DFT (PBEsol) run on ordered Cs0.5K0.5NbO3 (R3m, No. 160) finished: static dielectric constant = 21.4
DFT (r2SCAN) run on CuHg2ScSe4 (I-4) finished: volume = 26.7 Å³/atom
DFT (r2SCAN) run on TiCo5 (Cmmm, No. 65) (remark: doubtful) finished: volume = 11.4 Å³/atom
DFT (PBEsol) run on K2Cu2SeS (C2/m) finished: longitudinal speed of sound in a polycrystal = 4.494 km/s, transverse speed of sound in a polycrystal = 2.612 km/s, elastic Debye temperature = 306.6 K
r²SCANh run on ScPS2 (Cm) finished: computed smallest direct gap = 1.807 eV
r²SCAN+SOC run on SrPd2Ge2 (I4/mmm) finished: volume = 19.9 Å³/atom
B3LYP run on CN6O (Pnma), at 4 GPa finished: computed band gap = 4.98 eV
PET-OMAD-S (machine-learned potential) run on lithium aluminum oxide (LiAlO2) (P3m1, No. 156) finished: mean lattice thermal conductivity at 300 K = 26.28 W/(m K), lattice thermal conductivity across the c axis at 300 K = 31.34 W/(m K), lattice thermal conductivity along the c axis at 300 K = 16.16 W/(m K), mean lattice thermal conductivity at 300 K with a single isotope of each element = 27.05 W/(m K) [experiment: LiAlO2 (P41212): thermal conductivity = 13.5 W/(m K) (300 K, experimental value quoted from Ortiz et al.)]
mTASK run on sodium hydrogen selenide (NaHSe) (R-3m, No. 166) finished: electron effective mass = 0.86 m_e
r²SCAN+rVV10 run on ordered Hg0.4Zn0.6S0.4Te0.6 (R3m, No. 160), +0.5% equibiaxial strain in (10-10) finished: energy relative to the unstrained cell = 0.327 meV/atom, mean in-plane stress, positive in tension = 0.403 GPa
DFT (PBEsol) run on Ti5CuAl4 (P4/mmm, No. 123) finished: lowest optical phonon at the zone centre (negative if imaginary) = 82.32 cm⁻¹, resistivity from phonons at 300 K (in the basal plane) = 19.30 μΩ cm, resistivity from phonons at 300 K (along c) = 43.61 μΩ cm, electron-phonon coupling constant λ = 0.326, electrons' mean free path at 300 K = 5.403 nm
r²SCAN+rVV10 run on boron nitride (BN) (Fmm2, No. 42) finished: lattice constant a = 2.504 Å, lattice constant b = 6.532 Å, lattice constant c = 4.329 Å, density = 2.328 g/cm³, mean distance to the nearest neighbour = 1.444 Å, shortest distance from B to its first shell of neighbours = 1.444 Å [experiment: BN (phase not stated): density = 2.25 g/cm³ (ceramic, 0 to 5% porosity)]
DFT (r2SCAN) run on Heusler MnFe2Si, uniaxial [001] strain of +1.5% finished: density of states within about 0.2 eV of the Fermi level = 0.776 states/eV per atom, mean Fermi velocity = 1.613 10⁵ m/s, spin polarisation near the Fermi level = 99.05 %, largest spin moment on one atom = 2.799 μB, energy relative to the unstrained cell = -1.423 meV/atom, uniaxial stress, positive in tension = -0.659 GPa
PET-OMat-S (machine-learned potential) run on NiMgGa (Amm2, No. 38) finished: formation energy = -0.25 eV/atom
hybrid DFT (HSE06) run on GaPS2Se2 (P1, No. 1) finished: computed smallest direct gap = 3.365 eV
BLYP run on Mn2SiMoC4 (P3m1, No. 156) (remark: doubtful: it includes the strain energy of another functional's geometry) finished: formation energy = 0.18 eV/atom